Computed values

[r2SCAN] Ca2PbO4 in Pbam, no. 55: E_f = -2.36 eV per atom
[PBEsol] Nb4FeP in P4/mcc, no. 124, (100) surface, spin polarization neglected: work function = 4.20 eV
[r2SCAN] GdCo2B6 in Immm: average volume per atom = 8.8 A^3/atom
[HSE06] proustite Ag3AsS3: calculated E_g^dir = 2.59 eV, calculated density = 5.17 g/cm^3, E_compound − E_competing phases = 9 meV atom⁻¹; vs measured: smallest direct gap = 2.17 eV (optical absorption), density = 5.6 g/cm³
[r2SCAN] Sr2O(CN2) in Ibam, no. 72: average volume per atom = 16.4 A^3/atom
[r2SCAN] Fe3IrSi4 in R3, no. 146: E_f = -0.36 eV per atom
[HSE06] CsCu2I3 in Cmcm, no. 63: calculated E_g^dir = 3.24 eV, calculated band-gap energy (incl. SOC) = 3.11 eV
[r2SCAN] Li8TiO6 in P63cm, no. 185: average volume per atom = 9.4 A^3/atom
[r2SCAN] MnPt5 in Cmmm: bulk modulus K = 239 GPa
[HSE06] lanarkite-type Pb2MoO5: calculated E_g^dir = 4.07 eV
[r2SCAN] CrMnB3 in Cmcm: calculated density = 5.78 g/cm^3, E_compound − E_competing phases = -4 meV atom⁻¹, cohesive energy of the solid = 5.46 eV per atom, total DOS at the Fermi energy = 0.34 per eV per atom
[r2SCAN] Fe5Ni2 in R-3m, no. 166: G-modulus = 60 GPa, Young's modulus E = 162 GPa
[r2SCAN] LuIrPtSi2 in P4/nmm, (113) surface: specific surface energy = 1.72 J/m²
[r2SCAN] BaMg3Si4O12 in C2, no. 5: average volume per atom = 11.5 A^3/atom
[r2SCAN] Ni6InPb in P4/mmm, no. 123: calculated density = 10.76 g/cm^3, E_compound − E_competing phases = 127 meV atom⁻¹, cohesive energy of the solid = 4.07 eV per atom, total DOS at the Fermi energy = 0.56 per eV per atom
[r2SCAN] Li2MgSi in P-43m, no. 215: calculated density = 1.73 g/cm^3, E_compound − E_competing phases = 6 meV atom⁻¹, cohesive energy of the solid = 2.66 eV per atom
[r2SCAN] Zr2Ni3P4 in P-4m2, no. 115: bulk modulus K = 175 GPa
[r²SCAN+rVV10] ZrSe3 in P21/m, (10-3) surface: specific surface energy = 0.33 J/m²
[r2SCAN] YGa3N4 in Cm, no. 8: net magnetic moment μ = 0.00 μB per atom
[r2SCAN] Zr2Ti3Ge4 in Pnma, no. 62: net magnetic moment μ = 0.00 μB per atom
[r2SCAN] VCr3 in Fm-3m, no. 225: E_f = 0.04 eV per atom
[r2SCAN] B2 TiBe, (100) surface: specific surface energy = 2.75 J/m²
[PBEsol] UNbC2 in R-3m, no. 166, compare: elements: PBEsol equilibrium volume = 12.53 A^3/atom, PBEsol formation energy = -0.465 eV per atom, maximum atomic moment m_max at the PBEsol level = 0.00 μ_B
[r2SCAN] Ba3Sb2O8 in R-3m, no. 166, (11-23) surface: specific surface energy = 0.61 J/m²
[r2SCAN] CaRu2Ge2 in I4/mmm: E_f = -0.56 eV per atom
[r²SCAN+U] orthorhombic LaFeO3 in Pnma, no. 62: max. AM spin splitting = 0.11 eV, mean altermagnetic band splitting = 0.015 eV, E(lowest non-altermagnetic order) − E(lowest altermagnetic order) = 33.1 meV per magnetic atom
[r2SCAN] antiperovskite Ca3SbN, (110) surface: specific surface energy = 1.01 J/m²
[r2SCAN] BaHg8 in I4/mmm, no. 139: calculated density = 11.38 g/cm^3, E_compound − E_competing phases = 11 meV atom⁻¹, cohesive energy of the solid = 0.89 eV per atom, total DOS at the Fermi energy = 0.40 per eV per atom
[r²SCAN+U] Li4Al3Cr3Sb2O16 in Cm: E_f = -2.52 eV per atom
[HSE06] K2Cu(CO3)2 in Fdd2, no. 43: calculated band gap = 3.92 eV
[RPA, on the try's structure] Sr5V3O13 in P63/m, no. 176: energy of antiparallel relative to parallel spins in the random phase approximation = -7 meV per magnetic atom
[r²SCAN+rVV10] Cs4CrSe4 in P42/nmc (remark: the magnetic order is undecided): net magnetic moment μ = 0.22 μB per atom